Simulation summary

1. Ga2Al2BAs5 (space group R3m): r2SCAN lattice constant a 3.900 angstrom, c-axis lattice parameter 47.96 angstrom, crystal density 4.565 g/cc, average distance from each atom to its closest neighbor 2.336 angstrom, shortest bond length from As to its first coordination sphere 2.064 angstrom, longest As–neighbour distance in the first coordination sphere 2.468 angstrom
2. Na$_{6}$OTe$_{2}$ (space group Fm$\bar{3}$m, cubic): HSE06 crystal density 3.020 g/cc, average distance from each atom to its closest neighbor 2.462 angstrom, lattice constant a 9.654 angstrom, average first-shell bond length around the Na site 2.188 angstrom
3. Pb2GeSSe2 (space group I4mm): r2SCAN directional harmonic mean hole mass ⟨1/m$_{h}$*⟩⁻¹ 0.318 m0
4. AlO (space group I4/mmm): HISS volume per atom 13 Å^3/atom
5. In$_{2}$Sc$_{2}$YN$_{5}$ (space group Cm, monoclinic): LDA (remark: doubtful: it includes the strain energy of another functional's geometry) E$_{form}$ -1.4 eV/atom
6. Nb3WS8 (space group R-3m): LDA volume per atom 18 Å^3/atom
7. L12 Ni$_{3}$Ti (space group Pm$\bar{3}$m, cubic): PBEsol (remark: without LO-TO splitting) highest Γ-point phonon frequency 279 cm⁻¹
8. Na3VO8 (space group I-42m): MACE-MPA-0 (machine-learned potential) highest Γ-point phonon frequency of the simulation cell 891.5 cm⁻¹
9. ZnAu$_{2}$SiO$_{4}$ (space group I$\bar{4}$, tetragonal): HSEsol (remark: doubtful) calculated band gap 0.4 eV
10. GaInAsSb (space group P4mm, tetragonal): r2SCAN+SOC DOS within ~0.2 eV of E$_{F}$ 0.341 states/eV per atom, mean magnitude of the group velocity on the Fermi surface 8.368 10⁵ m/s
11. AuNi$_{2}$Pt$_{3}$ (space group P4/mmm, tetragonal), at p = 10 GPa: PBEsol lattice constant a 2.704 angstrom, c-axis lattice parameter 10.97 angstrom, crystal density 18.62 g/cc, average distance from each atom to its closest neighbor 2.577 angstrom, shortest bond length from Pt to its first coordination sphere 2.548 angstrom, longest Pt–neighbour distance in the first coordination sphere 2.834 angstrom
12. BaNbCuAs2 (space group I-4m2): MACE-MPA-0 (machine-learned potential) E$_{form}$ -0.6 eV/atom
13. MnTi$_{3}$Mo$_{2}$ (space group R$\bar{3}$m, rhombohedral), constrained to the Ta$_{2}$Ti$_{3}$Mn lattice: r2SCAN (remark: without LO-TO splitting) highest Γ-point phonon frequency 391 cm⁻¹
14. PdRb$_{2}$F$_{3}$Cl (space group Amm2, orthorhombic): PBEsol static dielectric constant ε$_{0}$ 5
15. fluorite-type PtAl2 (space group Fm-3m), +2.4% uniaxial strain along [111], other dimensions held: PBEsol (remark: without LO-TO splitting) highest Γ-point phonon frequency 286 cm⁻¹
16. rutile-type MgH$_{2}$: PET-OMAD-S (machine-learned potential) incompressibility 53 GPa; vs observed: bulk modulus = 45 GPa (TiO2 type)
17. AgPdTi$_{2}$ (space group Fm$\bar{3}$m, cubic): HSEsol net spin moment 0.7 μ_B/atom
18. CdBe7S5Se3 (space group P3m1): r2SCAN0+SOC calculated band gap 3.7 eV
19. ordered In$_{0.25}$Al$_{0.75}$Sb (space group P3m1, trigonal), +3% equibiaxial strain in (11$\bar{2}$0): HSE06 volume per atom 32 Å^3/atom
20. stannite HgCu$_{2}$GeS$_{4}$: r2SCAN+SOC (remark: doubtful: it includes the strain energy of another functional's geometry) E$_{form}$ -0.4 eV/atom
21. Ti6O (space group Cmmm): MS-PBEl volume per atom 15 Å^3/atom; vs observed: Ti6O (P-31m): volume = 15.43 Å³/atom (diffraction)
22. ordered Hf$_{1.5}$Ti$_{0.5}$Ge (space group Fmm2, orthorhombic): PBEsol+DMFT largest persistent d-electron local moment in the paramagnet 0.064 Bohr magnetons, maximum instantaneous local moment of a d shell 1.617 Bohr magnetons, mass enhancement factor 1.062
23. Ga₂Sb₂SeSTe₄ (space group P2/m, monoclinic): rVV10 G$_{VRH}$ 13.85 GPa, VRH-averaged elastic modulus E 36.67 GPa, ν$_{H}$ 0.324
24. Si$_{6}$GeCSn$_{4}$ (space group C2, monoclinic): r2SCAN+rVV10 DOS within ~0.4 eV of E$_{F}$ 0.105 states/eV per atom